Calculations on PNH3F in P21/c, No. 14 with r²SCAN+D4 yield a heat of formation of -0.71 eV/atom.

Calculations on SrAgSeF in P4/nmm, No. 129 with HSE06 yield a calculated Eg of 2.12 eV.

With HSE06, we obtain for Rb3ScCl6 in Fm-3m a calculated direct band gap of 5.75 eV.

With r2SCAN, we obtain for ScMnCo2Si2 in Pmn21 a heat of formation of -0.59 eV/atom.

Calculations on the potassium chromium sulfide KCr3S5 in C2/m, No. 12 with PBE yield a heat of formation of -0.87 eV/atom.

Calculations on PtAu2Cl4 in C2/m with r²SCAN+D4 yield a volume per atom of 24.1 Å³/atom.

With PBE, we obtain for ErVO4 in I41/a (remark: 4f moments left out) a net magnetic moment μ of 0.00 μB/atom.

Calculations on the barium molybdenum technetium oxide Ba5Mo2Tc2O15 in P63mc, No. 186 with r²SCAN+U (remark: the magnetic order is undecided) yield a net magnetic moment μ of 0.00 μB/atom.

Calculations on SiO2 in Ama2, No. 40 with PBE yield a calculated Eg of 5.62 eV. As measured, SiO2 (hexagonal, P3121) has a band gap of 8.9 eV (direct).

Calculations on the calcium zinc hydride Ca2ZnH6 in Fm-3m, No. 225 with r2SCAN yield an electronic dielectric permittivity εel (r2SCAN meta-GGA) of 5.64.

With HSE06, we obtain for the lithium zinc nitride LiZnN in I-4, No. 82 a calculated direct band gap of 1.82 eV. In the lab, LiZnN (F-43m) shows a band gap of 1.98 eV (photoacoustic spectroscopy).

With PBE, we obtain for the strontium neptunium arsenide SrNp3As3 in R3c, No. 161 a volume per atom of 25.2 Å³/atom.

Calculations on orthorhombic LiInS2 with r²SCAN+rVV10 yield a net magnetic moment μ of 0.00 μB/atom.

With r2SCAN, we obtain for the barium aluminum oxide BaAl2O4 in P-62c, No. 190 a density of 4.07 g/cm3 and an E_coh per atom of 6.27 eV/atom. Measurements on BaAl2O4 (P63) find a density of 3.99 g/cm³.

With r2SCAN, we obtain for LiRuSn4 intermetallic in I4/mcm, No. 140 a B0 of 78 GPa.

With r²SCAN+rVV10, we obtain for CoPtS2Br2 in R-3m, No. 166 (remark: the magnetic order is undecided) a net magnetic moment μ of 0.50 μB/atom.

Calculations on the chromium vanadium selenide Cr2V3Se6 in R3, No. 146 with HSE06 yield a calculated Eg of 1.22 eV.

Calculations on PrFe4B4 in P42/n with PBE yield a volume per atom of 10.6 Å³/atom.

Calculations on Mg3In2Si3O12 in Ia-3d, No. 230 with HSE06 yield a net magnetic moment μ of 0.00 μB/atom.

Calculations on MnTeO3 in Pnma, No. 62 with a study of an altermagnet's splitting in HSE06 (with PBEsol's k-mesh correction) (remark: from a coarse k-mesh) yield an average altermagnetic splitting ⟨ΔE⟩ from HSE06 of 0.025 eV.

Calculations on the lithium mercury oxide Li2HgO2 in Fddd, No. 70 with HSE06 yield a calculated direct band gap of 4.67 eV, a density of 7.03 g/cm3 and a decomposition energy (negative if stable) of 118 meV per atom.

With r2SCAN, we obtain for NaMnIO6 in R-3, No. 148 a net magnetic moment μ of 0.00 μB/atom.

With r²SCAN+D4, we obtain for ThNbSe2Br6 in C2/m a density of 5.43 g/cm3 and a decomposition energy (negative if stable) of 18 meV per atom.

Calculations on the iron osmium oxide FeOsO4 in P21212, No. 18 with r²SCAN+U with spin-orbit coupling yield a magnetic canting angle θ of 0.00 ° and a weak ferromagnetic moment per magnetic atom of 0.000 μ_B.